First-principles data

Bi₂Na₆O [C2/c, #15], (111)-oriented surface by RPBE (remark: relaxed again to a volume 11% larger than its try's) -> adsorption energy of H by RPBE 0.47 eV
YCa₂LiSeS₃ [Pnma, #62] by DFT (r2SCAN) -> energy of formation -2.24 eV per atom
NaSr3GaSb2Te2 [P21/c] by r2SCAN+rVV10 -> net moment 0.00 μB per atom
GaLi₃N₂ [Ia-3, #206] by hybrid DFT (HSE06) -> calculated least direct gap 3.75 eV [experiment: optical gap 4.15 eV (Li3AlN2 type, 298 K, optical absorbance and photoacoustic)]
Al₃Ni₄Co [Cmmm, #65] by DFT (r2SCAN) -> density 6.79 g/cm³, energy above competing phases 31 meV/atom, cohesive energy 4.77 eV/atom, states at Fermi level 0.37 per eV per atom
Ca₂CO₄ [Pnma, #62] by DFT (r2SCAN) -> net moment 0.00 μB per atom
Co₂B [I4/mcm, #140], interstitial H by DFT (r2SCAN) -> binding energy of one added H atom -0.67 eV, volume that one added H atom takes up 2.3 Å³, change of the cell's net moment with one H atom added -0.41 μB, net moment lost on adding one H atom 0.41 μB
Ni₄ScSi [Cmmm, #65], (221)-oriented surface, NSP calculation by DFT (r2SCAN) -> surface energy 2.18 J/m²
YSi₄ [P-3m1, #164] by DFT (r2SCAN) -> energy of formation -0.26 eV per atom
NpS₂ [P-3m1, #164] by r2SCAN+rVV10 -> energy of formation -1.73 eV per atom
LuPO4 [I41/a] by hybrid DFT (HSE06) -> calculated least direct gap 7.91 eV, calculated band gap with spin-orbit coupling 7.86 eV [experiment: LuPO4 (I41/amd): optical gap 8.6 eV (host exciton creation energy), band gap 8.27 eV (approximate)]
Mo₂Ga₃La₃O₁₂ [P1, #1] by hybrid DFT (HSE06) -> calculated band gap 2.79 eV
MgBaI₄ [I4₁/a, #88] by r2SCAN+rVV10 -> volume 41.9 Å³ per atom
Ta₄C₃Sb₂ [P-3m1, #164] by DFT (r2SCAN) -> net moment 0.00 μB per atom
VCu5Sn2 [Pm] by hybrid DFT (HSE06) (remark: the magnetic order is undecided) -> net moment 0.00 μB per atom
AlCuI₄ [I-4, #82], start: HSE06 by G0W0@HSE06 -> least direct gap by G0W0 from HSE06 4.47 eV, excess of the least direct gap over the band gap by G0W0 from HSE06 0.00 eV
Ti₃BN [P2₁/m, #11], (10-2)-oriented surface by DFT (r2SCAN) -> work function 3.69 eV
pyrochlore Hf₂Dy₂O₇ by r2SCAN+rVV10 -> volume 12.9 Å³ per atom
Rb3MnRh2Sn4O14 [P-1] by DFT (r2SCAN) -> shear modulus 30 GPa, Young's modulus 78 GPa
TlNb3O8 [Immm] by DFT (r2SCAN) -> bulk modulus 72 GPa
Cu2WTe4 [I-43m], neutral Cu vacancy by DFT (r2SCAN) -> change of the net moment by a vacancy 0.00 μB
KAlO₄Te [Cmc2₁, #36], neutral missing O atom by r2SCAN with the RPA's correction -> energy of a vacancy of O with the RPA's correction 2.70 eV
CoFe₆Mn [R-3m, #166], (10-10)-oriented surface by DFT (r2SCAN) -> surface energy 2.50 J/m²
Sc₈C₅ [C2/m, #12], (11-1)-oriented surface by DFT (r2SCAN) -> work function 3.18 eV